Simulation summary

NiDy2O4 in Pbam, no. 55 by r2SCAN+U (remark: 4f moments left out) → largest atomic moment 1.67 μB, magnetisation 0.00 T, lead of parallel spins over the best other order -1.4 meV per magnetic atom
bismuth sesquioxide in Iba2, no. 45 by r2SCAN+rVV10 → density 9.11 g/cm³, cohesive energy 4.05 eV/atom [lab value: Bi2O3 (P21/c): cohesive energy = 1735.6 kJ/mol (298 K, enthalpy of atomisation at 298.15 K); Bi2O3 (α (bismite), P21/c): density = 9.371 g/cm³ (298 K, X-ray density)]
TlMnO4 in Pnma by r2SCAN+U → volume 15.6 Å³/atom
NiAs2O6 in P-31m, no. 162 by HSE06 hybrid DFT → calculated band gap 4.53 eV
Mg7Na2C18Cl16 in P-3m1, no. 164 by r2SCAN+rVV10 → magnetic moment 0.00 μB/atom
CaGa2Sb2O7 in R32 by HSE06 hybrid DFT → calculated band gap 4.20 eV
YNaSe2 in C2/m, no. 12 by r2SCAN meta-GGA → calculated least direct gap 1.94 eV
Cs2NaTaS4 in P21/m by r2SCAN meta-GGA → density 3.75 g/cm³, energy above competing phases -15 meV/atom, cohesive energy 4.27 eV/atom
In2Li2SiTe6 in Cc, no. 9 by r2SCANh → formation energy -0.63 eV/atom
ScTiO3 in Pnma by r2SCAN meta-GGA → density 4.48 g/cm³, energy above competing phases 72 meV/atom, cohesive energy 6.89 eV/atom
Cr3AlMg2Te8 in P-4m2, no. 115 by r2SCAN meta-GGA → formation energy -0.46 eV/atom
V2OF2 in P-3m1, no. 164 by r2SCAN+U → density 4.50 g/cm³, energy above competing phases 67 meV/atom
Rb2NiPdF6 in I4/mmm by HSE06 hybrid DFT → formation energy -2.32 eV/atom
MoNbSr2O6 in P21/c, no. 14 by r2SCAN+rVV10 → formation energy -2.98 eV/atom
Ga2CdTe2Se2 in C2, no. 5 by HSE06 hybrid DFT → calculated least direct gap 1.92 eV
VTa3Ti4 in Im-3m, no. 229, no spin by r2SCAN meta-GGA → bulk modulus 151 GPa
NiPdPt2S4 in Cmmm by HSE06 hybrid DFT → calculated least direct gap 1.23 eV
cubic barium dichloride by r2SCAN+rVV10 → magnetic moment 0.00 μB/atom
CrNa2KF6 in P4mm, no. 99 by HSE06 hybrid DFT → narrowing of the HSE06 gap on aligning the spins 0.66 eV, HSE06 gap with parallel spins 3.48 eV
NaGeVSiO6 in C2, no. 5 by r2SCAN+U → volume 11.2 Å³/atom
VMn2LiO6 in R3, no. 146 by r2SCAN+U → formation energy -2.15 eV/atom
Sr2MgB2O6 in C2/m, no. 12 by HSE06 hybrid DFT → calculated band gap 6.52 eV [lab value: optical gap = 7.21 eV (single crystal, UV cut-off edge in transmission)]
cuprous selenocyanate in P63mc, no. 186 by r2SCAN meta-GGA → magnetic moment 0.00 μB/atom
VCrS3 in R3c, no. 161 by r2SCAN+rVV10 → density 3.86 g/cm³, cohesive energy 4.70 eV/atom, states at Fermi level 0.09 per eV per atom
Ir3In2S2 in R-3m by PBEsol, harmonic → lowest optical phonon at Γ (negative if imaginary) by PBEsol 39 cm⁻¹, highest phonon at Γ without the LO shift by PBEsol 444 cm⁻¹, lowest phonon among the waves that double the cell (negative if imaginary) by PBEsol 31 cm⁻¹, most imaginary phonon (negative, or 0 if there is none) by PBEsol 0 cm⁻¹, top of the phonon spectrum by PBEsol 444 cm⁻¹, mean phonon frequency by PBEsol 171 cm⁻¹
Ni6Fe2MgGe4 in P6/mmm, no. 191 by r2SCAN meta-GGA → formation energy -0.13 eV/atom
MgLu2BaO5 in Immm, no. 71 by HSE06 hybrid DFT → calculated least direct gap 4.42 eV, density 8.24 g/cm³
NaWMoO6 in F-43m by DFT (PBE) → formation energy -2.08 eV/atom
lutetium tungstate in P-4m2, no. 115 by DFT (PBE) → formation energy -2.56 eV/atom
AgNdSb2 in P4/nmm, no. 129 by r2SCAN+rVV10 → formation energy -0.80 eV/atom
CoLi2S2 in I212121, no. 24 by r2SCAN meta-GGA → volume 17.0 Å³/atom
Pt3MnO6 in Cmmm, no. 65 by DFT (PBEsol) → formation energy -0.75 eV/atom